[WC] Li8VO6 (space group R-3): largest spin moment on one atom = 0.941 μB
[LAK] rhombohedral Bi (remark: doubtful: it relaxed to a cell whose proportions differ from the given one's by over 8%): volume = 42.2 Å³ per atom [experimental value: volume = 34.99 Å³/atom (4 K, diffraction)]
[DFT (PBE)] body-centered cubic Mo, -0.75% (001) biaxial strain: density of states within about 0.2 eV of the Fermi level = 0.623 states/eV per atom, mean Fermi velocity = 7.931 10⁵ m/s, energy relative to the unstrained cell = 3.295 meV/atom, mean in-plane stress, positive in tension = -4.149 GPa
[PBE+U] Rb₂VOF₄ (space group Cmcm): largest spin moment on one atom = 1.050 μB